Calculated properties

derived from AMSET without the carriers' screening of phonons (r²SCAN's bands fitted to HSE06's, with spin-orbit coupling), and from the phonons' Boltzmann equation (r²SCAN) run on orthorhombic zinc tin nitride (Pna21) finished: peak p-type ZT at 600 K with the lattice thermal conductivity scaled from 300 K = 0.0469
r²SCAN0 run on tetragonal barium yttrium tantalate finished: calculated direct band gap = 6.23 eV, density = 7.14 g/cm³, energy above the lowest-energy combination of other phases = -90 meV atom⁻¹; vs experimental value: Ba2YTaO6 (Fm-3m): band gap 4.6 eV (powder, diffuse reflectance)
optB86b-vdW run on In2CaF8 (C2/m) finished: volume per atom = 14.6 Å3/atom
r²SCAN run on Ga2Nd2Ge (Cmcm) finished: K_0 = 77 GPa
r²SCAN run on GaY2Te (Cmcm) finished: K_0 = 66 GPa
r²SCAN+rVV10 run on (111)-oriented Bi5InNa2 surface (I4/mmm) finished: surface energy γ = 0.45 J/m2
r²SCAN run on (11-1)-oriented AgGaS2O8 surface (C2/m) finished: surface energy γ = 0.52 J/m2
r²SCAN+U, Reuss's bound at 300 K run on Mg2CoV2O8 (Cmce) finished: Reuss-averaged bulk modulus at room temperature from r2SCAN with a Hubbard U correction = 119.1 GPa